Computed values

When HfMnCu₂S₄ (Fmm2, #42) is calculated with HSE06, the magnetic moment is 0.00 μB per atom. We ran rev-vdW-DF2 on Ta2Re2Se5Te3 (P3m1) and found that its magnetic moment is 0.03 μB per atom. We ran OFR2 on C₁₂H₁₁Cl₃CoN₆ (P1̄, #2) (at a pressure of 1 GPa) and found that its magnetic moment is 0.09 μB per atom. When VGa2O4 (Imma) is calculated with PBEsol, the magnetic moment is 0.38 μB per atom. We ran r²SCAN+SOC on NaCl-type neptunium nitride and found that its magnetic moment is 1.46 μB per atom. In experiments on it, the saturation moment per atom is 0.7 μB (NaCl type, extrapolated to 0 K). When MnNa₂F₆ (P3̄1m, #162) (opposite spins on successive (112̄0) layers) is calculated with LDA, the magnetic moment is 0.00 μB per atom. When Al₆Fe₅ (Immm, #71) (-1% (010) biaxial strain) is calculated with PBEsol, the magnetic moment is 0.40 μB per atom. We ran r2SCAN on VMnAl2 (P4/mmm) (+3% biaxial strain in the (001) plane, other dimensions held) and found that its magnetic moment is 0.85 μB per atom. We ran MS-B86bl on H₂Mn₂O₃ (P3̄m1, #164) (constrained to the H₂Zn₂O₃ lattice) and found that its magnetic moment is 1.43 μB per atom. We ran r2SCAN on Pt₂V₂S₆TeSe (P1, #1) and found that its magnetic moment is 0.17 μB per atom. When MnFeO₃ (P2₁/m, #11) (at a pressure of 4 GPa) is calculated with r2SCAN, the magnetic moment is 1.40 μB per atom. When LiNi₅P (P4/mmm, #123) is calculated with LDA, the magnetic moment is 0.00 μB per atom. We ran LDA on Ir₃Ag₂Co₂ (Cm, #8) and found that its magnetic moment is 0.48 μB per atom. When MnFe3B4 (Pmm2) is calculated with r2SCAN, the magnetic moment is 1.04 μB per atom. We ran PBEsol on Eu3SnZnTe5 (R3m) (+3% biaxial strain in the (0001) plane, other dimensions held) and found that its magnetic moment is 2.10 μB per atom. We ran PBEsol on iron (Fm3̄m, #225) (uniaxial strain ∥ [111]: +1.5%, transverse dimensions constant) (remark: doubtful) and found that its magnetic moment is 0.46 μB per atom. Experimentally, unstrained Fe (Im-3m) has a saturation moment per atom of 2.22 μB (magnetization). When Cd₈NbTi (P4/m, #83) is calculated with PBEsol (remark: doubtful), the magnetic moment is 0.26 μB per atom. We ran PBEsol+U on MnRb₃O₄ (I4̄2m, #121) (constrained to the K₃MnO₄ lattice) and found that its magnetic moment is 0.25 μB per atom. When ZrTi₂PbO₆ (Fm3̄m, #225) (at a pressure of 8 GPa) is calculated with WC (remark: doubtful), the magnetic moment is 0.12 μB per atom. We ran AM05 on RuNi5Cu2 (P-6m2) (at 10 GPa) and found that its magnetic moment is 0.35 μB per atom. We ran HSE06 on GdCaSeS (P4mm, #99) (remark: not the ground state) and found that its magnetic moment is 1.81 μB per atom. We ran LDA on Re₃NbS₂Se₆ (P6̄m2, #187) and found that its magnetic moment is 0.00 μB per atom. When NiAlSn (F-43m) (on the lattice of NiAlGe) is calculated with mBEEF, the magnetic moment is 0.00 μB per atom. When Ni₃Pd₂Fe₂ (C2/m, #12) (ε_biax = +1.6% in the (001) plane, all other strains zero) is calculated with SOGGA, the magnetic moment is 1.19 μB per atom. When CrPt4Au3 (I4/mmm) is calculated with BEEF-vdW, the magnetic moment is 0.41 μB per atom. We ran LDA on PbMn₂YSi (I4mm, #107) (remark: not the ground state) and found that its magnetic moment is 0.72 μB per atom. When HoKRb₂F₆ (I4/m, #87) is calculated with CAM-B3LYP, the magnetic moment is 0.40 μB per atom. We ran LDA (VWN) on CeZnIn (P63/mmc) (+2.25% biaxial strain in the (11-20) plane) and found that its magnetic moment is 0.24 μB per atom. We ran LDA on Cr₂Te₂BrI (Pmm2, #25) (opposite spins on successive (110) layers) and found that its magnetic moment is 0.00 μB per atom. When Cu₂Pd₈Fe (C2/m, #12) (+2% (001) biaxial strain) is calculated with PBEsol, the magnetic moment is 0.47 μB per atom. When NiCrF₆ (R3̄, #148) is calculated with SCAN+rVV10, the magnetic moment is 0.00 μB per atom. We ran SCAN+rVV10 on NiCo (Pm-3m) and found that its magnetic moment is 1.30 μB per atom. When Co0.5Ni0.5 (alloy, fcc, Fm-3m) is measured, the saturation moment per atom is 1.173 μB (298 K).